* triclinic Li2Fe2MoO5 (P-1, no. 2): r²SCAN+U volume 9.8 Å³/atom
* NaGdCuI5 (C2): r2SCAN meta-GGA volume 37.6 Å³/atom
* trigonal Li3Sc3Ni2Ge3 (P3m1, no. 156): DFT (PBE) volume 15.0 Å³/atom
* orthorhombic NiIn2GaO6 (Amm2, no. 38): r²SCAN+U volume 11.4 Å³/atom
* hexagonal KPuO2(CO3) (P6_3/mmc, no. 194): r2SCAN meta-GGA volume 13.9 Å³/atom; vs experiment: volume 13.78 Å³/atom (diffraction)
* hexagonal BaB2O3F2 (P6_3cm, no. 185): DFT (PBE) volume 11.3 Å³/atom
* triclinic RbLi3TiO4 (P-1, no. 2): r2SCAN meta-GGA volume 12.8 Å³/atom
* tetragonal Cs3MnCl5 (I4/mcm, no. 140): r²SCAN+U volume 35.4 Å³/atom
* triclinic Lu2Te5O13 (P-1, no. 2): r²SCAN+D4 volume 14.8 Å³/atom; vs experiment: volume 14.93 Å³/atom (diffraction)
* TiMoPd6 (P63/mmc): r2SCAN meta-GGA volume 14.8 Å³/atom
* cubic TiCoRhSi (F-43m, no. 216): r²SCAN+rVV10 volume 12.8 Å³/atom
* tetragonal EuSF (P4/nmm, no. 129): r2SCAN meta-GGA volume 17.7 Å³/atom